[HSE06@PBE] M-yttrium tantalate (space group C2/c, monoclinic): computed energy gap = 5.9 eV; vs experiment: optical gap = 5.0 eV (single crystal, absorption edge from Tauc plots of polarized transmittance)
[hybrid DFT (HSE06)] Mg3Cd2ZnSe6 (space group P3m1): computed energy gap = 2.1 eV
[HSEsol] tantalum niobium palladium telluride TaNbPdTe₆ (space group Cm, monoclinic): computed energy gap = 0.0 eV
[optB88-vdW] CBr4N2S3 (space group Pna21), at 3 GPa: computed energy gap = 1.1 eV
[hybrid DFT (HSE06)] NbCo2 (space group P63/mmc), +0.8% biaxial strain in the (0001) plane: computed energy gap = 0.0 eV; vs experiment: unstrained NbCo2 (MgCu2 type, Fd-3m): band gap = 0 eV (a metal, no gap)
[hybrid DFT (HSE06)] LaTaO4 (space group Cmc21), +1.5% uniaxial strain along [100]: computed energy gap = 4.7 eV
[B1WC] ZrSeTe (space group I2₁2₁2₁, orthorhombic): computed energy gap = 1.9 eV
[hybrid DFT (HSE06)] bismuth indium chloride BiInCl₆ (space group R3̄, rhombohedral): computed energy gap = 3.6 eV
[DFT-LDA] Ti-Sn compound Ti₃Sn (space group P6₃/mmc, hexagonal), at the lattice parameters of Hf₃Sn: computed energy gap = 0.0 eV
[TM] Ga₂SbP₂As (space group Pmm2, orthorhombic), at the lattice parameters of Ga₂AlP₂As: computed energy gap = 0.0 eV
[HSE06+D3] niobium trisulfide-I (space group P1̄, triclinic), +3% [100]/[010] shear strain: computed energy gap = 1.2 eV; vs experiment: unstrained NbS3 (P-1): band gap = 1.0 eV (photoconduction edge)
[r2SCAN+D3(BJ)] CHN₅O₃ (space group Cc, monoclinic): computed energy gap = 3.5 eV
[hybrid DFT (HSE06)] PbCdSTe (space group R3m): computed energy gap = 0.6 eV
[DFT (r2SCAN)] SrMgSn2Se4 (space group Cmmm), +3% biaxial strain in the (100) plane: computed energy gap = 0.0 eV
[PBEsol+U] BaAgAl3 (space group I4mm): computed energy gap = 0.0 eV
[hybrid DFT (HSE06)] tantalum selenide Ta₅Se₄ (space group I4/m, tetragonal): computed energy gap = 0.0 eV
[hybrid DFT (HSE06)] Sr3Mn2O5 (space group Immm): computed energy gap = 0.0 eV
[hybrid DFT (HSE06)] Mg2CdZn4O7 (space group R3m), -4.5% uniaxial strain along [0001]: computed energy gap = 2.1 eV
[hybrid DFT (HSE06)] CoSi2 (space group P6/mmm): computed energy gap = 0.0 eV
[DFT (PBEsol)] cadmium lead sulfide CdPb₄S₅ (space group I4/mmm, tetragonal): computed energy gap = 0.4 eV
[DFT (r2SCAN)] Sc-Ni-Ga compound Sc₅Ni₄Ga (space group P4/mmm, tetragonal): computed energy gap = 0.0 eV
[HISS] chromium bismuth selenide CrBiSe₂ (space group R3̄m, rhombohedral), at the lattice parameters of CrBiS₂: computed energy gap = 0.0 eV
[mBEEF] Mg2LaAs2 (space group P-3m1), +4.5% biaxial strain in the (0001) plane: computed energy gap = 0.0 eV
[GW (G₀W₀@r2SCAN)] lithium tin lead oxide Li₈SnPbO₈ (space group Amm2, orthorhombic), at the lattice parameters of Li₈SnGeO₈: computed energy gap = 4.3 eV
[PBEsol+D3] Cd2Sn2SiO8 (space group C2/m), at 7.5 GPa: computed energy gap = 1.0 eV
[LAK] strontium plumbate (space group Imma, orthorhombic): computed energy gap = 0.8 eV; vs experiment: SrPbO3 (Pnma): band gap = 1.76 eV (optical)
[DSH] CIN (space group P4/nmm, tetragonal), at the lattice parameters of CBrN: computed energy gap = 6.7 eV
[hybrid DFT (HSE06)] C₆Cl₄S₆Ru₂ (space group C2/m, monoclinic), at a pressure of 2 GPa: computed energy gap = 2.8 eV
[DFT-LDA] MgPbSSe (space group R3m, rhombohedral): computed energy gap = 0.3 eV
[DFT (r2SCAN)] platinum nickel germanide PtNi₃Ge₂ (space group P6̄m2, hexagonal): computed energy gap = 0.0 eV
[TM] sodium gallium arsenide NaGaAs (space group C2/m, monoclinic): computed energy gap = 0.0 eV
[hybrid DFT (HSE06)] Hf-Ru-Rh-In compound HfRuRhIn (space group P4₂/mmc, tetragonal): computed energy gap = 0.0 eV